First-principles data

r²SCAN predicts that the (100) surface of Bi2Se3 (Pnma) (17.5 Å film) has a calculated energy gap of 1.17 eV. In the lab, bulk Bi2Se3 (trigonal layered, R-3m) shows a band gap of 0.2 eV (optical measurement).
SevenNet-0 (machine-learned potential) gives orthorhombic ZrTiNbN3 (Imm2) a polycrystalline shear modulus in the Voigt-Reuss-Hill approximation of 92.47 GPa, an aggregate Young's modulus Y (VRH) of 250.1 GPa, a Poisson's ratio (Hill) of 0.352, a longitudinal wave speed c_L in a polycrystal of 7.689 km s⁻¹, a S-wave velocity of the polycrystalline material of 3.670 km s⁻¹ and a Debye temperature derived from elastic moduli of 551.8 K.
GGA-PBEsol gives a S dopant on a N site (next to 3 Zr) in rhombohedral Zr3Si3N8 (R3) (6.25% S doping) a length of lattice vector a of 9.378 angstrom, a lattice parameter c of 6.687 angstrom, a ⟨d_NN⟩ (dopant site, 3-fold coordination) of 2.462 angstrom and a change in cell volume per atom of 4.001 %.
GGA-PBE predicts that the (100) surface plane of orthorhombic Ag3Sn (4.9 Å thick) has a workfunction of 4.39 eV.
LDA predicts that the (110) surface plane of zinc-blende GaAs (6.0 Å thick) has an electron affinity (EA) of 4.97 eV. Experiment gives it an electron affinity of 4.07 eV (single crystal, (110) face, photoelectric threshold minus gap).
HSE06@PBE predicts that a two-dimensional crystal of 2H-WSSe (P63mc) (3-layer slab) has a calculated energy gap of 0.87 eV. As measured, WSSe (P3m1) has an optical gap of 1.9 eV (film, 1 layer, 0 K, photoluminescence).
HSE06@PBE predicts that monoclinic Ga4PAsSb2 (Cm) has a calculated energy gap of 0.90 eV.
PET-OMAD-S (machine-learned potential) gives monoclinic HfZr2TiSi4 (Pm) a formation energy per atom of -0.94 eV per atom.
GGA-PBEsol predicts that the (001) surface of C54 TiSi2 (Fddd) (8.5 Å film) has a nearest-neighbor distance averaged over all atoms of 2.500 angstrom, a z_max − z_min of the slab's atomic positions of 6.391 angstrom and a shortest interatomic distance d_min of 2.476 angstrom.
BLYP gives a neutral Ga-on-In antisite (site 1 of 3) in monoclinic In3Ga2AlN6 (Cm) (pure-element reservoirs, 36-atom supercell) (remark: doubtful: it includes the strain energy of another functional's geometry) a formation energy of -1.80 eV.
r²SCAN predicts that orthorhombic AuInSn (Amm2) has a calculated energy gap of 0.00 eV.
GGA-PBE gives Al2InGaP3As (Cm) a formation energy per atom of -0.44 eV per atom.
GGA-PBEsol gives the (100) surface plane of tetragonal HfO2 (9.0 Å thick) an electron affinity (EA) of 1.95 eV. Experimentally, HfO2 (phase not stated) has an electron affinity of 2.5 eV.
GGA-PBEsol predicts that diamond-cubic Ge (Fd-3m) has a DOS near E_F (about ±0.4 eV) of 0.041 states/eV per atom.
HSE gives orthorhombic PbSbO2Cl (Cmcm) a calculated smallest valence-to-conduction band gap at the same k-point of 2.864 eV.
LDA predicts that a two-dimensional crystal of triclinic MnSb2F12 (P-1) (2-layer slab) has an ionization energy of 8.46 eV.
GGA-PBEsol predicts that a neutral missing Si atom (site 7 of 10) in trigonal GeSi5 (P3m1) (supercell of 36 atoms, under germanium-rich conditions) (remark: doubtful: it includes the strain energy of another functional's geometry) has a formation energy of 3.51 eV.
PBE+D3 gives the (110) surface plane of cubic CdS (F-43m) (14.5 Å thick) (remark: doubtful: it includes the strain energy of another functional's geometry) a specific surface energy of 0.57 J/m².
r²SCANh predicts that tetragonal ZnGeP2 (P-4m2) has a calculated width of the largest electronic gap close to E_F of 0.976 eV and a calculated energy gap between occupied and unoccupied states of 0.976 eV. Measurements on ZnGeP2 (I-42d) find a band gap of 2.2 eV.
PBE+D3(BJ) gives trigonal Sn2S2SeTe (P3m1) a length of lattice vector a of 3.794 angstrom and a lattice parameter c of 12.14 angstrom.
GGA-PBE predicts that tetragonal PtS (P42/mmc) has a cell volume per atom of 19.0 Å^3/atom. In experiments on it, the volume is 18.36 Å³/atom (diffraction).
PBEsol+D3(BJ) gives α-Si3N4 (remark: doubtful: it includes the strain energy of another functional's geometry) a formation energy per atom of -1.25 eV per atom. When it is measured, the formation enthalpy is -850.9 kJ/mol, or -1.26 eV/atom (α).
PET-MAD-S 1.6+D3(BJ) (machine-learned potential) gives a sheet of BiSbSe3 (R3m) (2 layers) an energy of cleavage of 0.36 J/m².
r²SCAN gives tetragonal Ni2CdO4 (I41/a) a calculated energy gap of 0.22 eV.